Computed values

Hf₂KN₃ in No. 164 / DFT (r2SCAN) / lowest optical phonon at the zone centre (negative if imaginary): 68.74 cm⁻¹ / mean lattice thermal conductivity at 300 K: 15.67 W/(m K) / lattice thermal conductivity across the c axis at 300 K: 21.36 W/(m K) / lattice thermal conductivity along the c axis at 300 K: 4.282 W/(m K) / mean lattice thermal conductivity at 300 K with a single isotope of each element: 16.13 W/(m K)
CdNaRbF₆ in No. 149, +4.5% shear strain between [11-20] and [0001] / DFT (r2SCAN) / lowest optical phonon at the zone centre (negative if imaginary): 34.50 cm⁻¹
AlB2-type hafnium diboride, +0.75% biaxial strain in the (10-10) plane / hybrid DFT (HSE06) / lowest optical phonon at the zone centre (negative if imaginary): 442.8 cm⁻¹
stannite-type ZnCu₂GeTe₄ / DFT (PBEsol) / lowest optical phonon at the zone centre (negative if imaginary): 51.39 cm⁻¹ / mean lattice thermal conductivity at 300 K: 10.49 W/(m K) / lattice thermal conductivity across the c axis at 300 K: 10.93 W/(m K) / lattice thermal conductivity along the c axis at 300 K: 9.592 W/(m K) / mean lattice thermal conductivity at 300 K with a single isotope of each element: 10.78 W/(m K); vs measured: thermal conductivity = 3.8 W/(m K) (295 K, less the electrons' part, room-temperature lattice conductivity)
TaSc₂AsO₈ in No. 65 / hybrid DFT (HSE06) / lowest optical phonon at the zone centre (negative if imaginary): -55.89 cm⁻¹
In2CS in I-42d / DFT (r2SCAN) / lowest optical phonon at the zone centre (negative if imaginary): 73.31 cm⁻¹
Cu2InGaSeTe3 in P1, at 6 GPa / DFT (PBEsol) / lowest optical phonon at the zone centre (negative if imaginary): 38.68 cm⁻¹
YHOSe in P21/m, -4.5% biaxial strain in the (001) plane / MACE-MPA-0+D3(BJ) (machine-learned potential) / lowest optical phonon at the zone centre (negative if imaginary): 81.96 cm⁻¹
SnGeS4 in Cmmm / hybrid DFT (HSE06) / lowest optical phonon at the zone centre (negative if imaginary): -117.8 cm⁻¹
InPdTi₆ in No. 200 / DFT (PBEsol) / lowest optical phonon at the zone centre (negative if imaginary): 119.0 cm⁻¹ / electron-phonon coupling constant λ: 0.567 / electrons' mean free path at 300 K: 2.106 nm
In₂ScYN₄ in No. 8 / DFT (PBEsol) / lowest optical phonon at the zone centre (negative if imaginary): 115.4 cm⁻¹
chalcopyrite zinc tin nitride, +1% biaxial strain in the (001) plane / hybrid DFT (HSE06) / lowest optical phonon at the zone centre (negative if imaginary): 148.9 cm⁻¹